With r2SCAN, we obtain for calcite-type titanium borate in R-3c a net spin moment of 0.20 Bohr magnetons per atom.

With PBEsol, we obtain for ε-tricobalt nitride a net spin moment of 0.61 Bohr magnetons per atom.

With PBEsol, we obtain for KFe2As2 in I4/mmm (+1% uniaxial strain along [100]) a net spin moment of 0.27 Bohr magnetons per atom.

Calculations on Sr2CoGaO5 in Fmmm with PBE+U yield a net spin moment of 0.00 Bohr magnetons per atom.

Calculations on glaserite-type Na3FeP2O8 with PBE+U yield a net spin moment of 0.36 Bohr magnetons per atom. In the lab, it shows a saturation moment per atom of 0.375 μB (powder, in a saturating field, 1.4 K, pulsed-field magnetisation to 50 T).

Calculations on CuMnP in P4/nmm with r2SCAN yield a net spin moment of 0.00 Bohr magnetons per atom.

With r2SCAN, we obtain for Sr3MnSi2O8 in C2/c a net spin moment of 0.36 Bohr magnetons per atom.

Calculations on NiTeO3F in P2_1/c with r2SCAN yield a net spin moment of 0.00 Bohr magnetons per atom.

Calculations on Ba3Ru2O7 in I4/mmm (-1% uniaxial strain along [001]) with PBEsol (remark: doubtful) yield a net spin moment of 0.25 Bohr magnetons per atom.

With PBE, we obtain for ReFe2Si in Fm-3m (on the lattice of MnFe2Si) a net spin moment of 0.64 Bohr magnetons per atom.

Calculations on SmPtSi3 in I4mm (-0.5% biaxial strain in the (001) plane) with PBE yield a net spin moment of 1.13 Bohr magnetons per atom.

Calculations on CrNbN2 in Fd-3m with r2SCAN yield a net spin moment of 0.59 Bohr magnetons per atom.

Calculations on LaCoO3 in Imma (-4.5% biaxial strain in the (010) plane, other dimensions held) with r2SCAN yield a net spin moment of 0.00 Bohr magnetons per atom. When LaCoO3 (phase not stated) is measured, the saturation moment per atom is 0.12 μB (10 K, tensile-strained epitaxial film on LSAT(110), magnetization curve).

Calculations on Y2Mn2O7 in Fd-3m with LDA+U yield a net spin moment of 0.55 Bohr magnetons per atom. Measurements on Y2Mn2O7 (Fd-3m) find a saturation moment per atom of 0.4818 μB (powder, 5 K, magnetization versus field).

With r2SCAN, we obtain for CoPtNi2 in Cmmm a net spin moment of 0.94 Bohr magnetons per atom.

With LDA, we obtain for a freestanding sheet of Sn2VSe6 a net spin moment of 0.09 Bohr magnetons per atom.